Simulation summary

According to r²SCAN, LaIrSi2 in Cmcm has a volume per atom of 19.4 Å³/atom.

At the r²SCAN level, rutile NiF₂ in P4₂/mnm shows a volume per atom of 11.1 Å³/atom. In experiments on it, the volume is 11.11 Å³/atom (diffraction).

According to r²SCAN, Os2BeSi in Fm-3m has a volume per atom of 11.8 Å³/atom.

At the r²SCAN level, HgZr₂TiS₆ in P3̄m1 shows a volume per atom of 23.4 Å³/atom.

According to r²SCAN, Li₃BN₂ in P2₁/c has a volume per atom of 9.3 Å³/atom. In the lab, Li3BN2 (P42/mnm) shows a volume of 9.45 Å³/atom (diffraction).

At the r2SCAN+rVV10 level, Yb₃GeO in Pnma shows a volume per atom of 19.9 Å³/atom. Experiment gives Yb3GeO (Pnma) a volume of 21.44 Å³/atom (diffraction).

At the r2SCAN+rVV10 level, BaLuInSe4 in Pnma shows a volume per atom of 27.1 Å³/atom.

According to r2SCAN+rVV10, CsCu₄As₂ in P6₃/mmc has a volume per atom of 19.1 Å³/atom.

According to r2SCAN+rVV10, Cs₂PdF₄ in I4/mmm has a volume per atom of 23.8 Å³/atom.

According to r2SCAN+rVV10, ZrPt in Pmma has a volume per atom of 18.0 Å³/atom. As measured, ZrPt (Pm-3m) has a volume of 18.13 Å³/atom (diffraction).

At the r²SCAN level, HfZn in Pm3̄m shows a volume per atom of 17.6 Å³/atom.

At the r²SCAN level, cubic Laves phase ScNi₂ shows a volume per atom of 13.4 Å³/atom. Experimentally, it has a volume of 13.84 Å³/atom (diffraction).

At the r²SCAN level, Ba3CaNd8Pd4O20 in Fdd2 (no spin) shows a volume per atom of 14.9 Å³/atom.

At the r2SCAN+rVV10 level, La₂RuIr in I4/mmm shows a volume per atom of 22.3 Å³/atom.

According to r²SCAN, Ti3Hg2C2 in R-3m has a volume per atom of 14.4 Å³/atom.

At the r2SCAN+rVV10 level, Pb(OH)₂ in P2₁/m shows a volume per atom of 11.7 Å³/atom.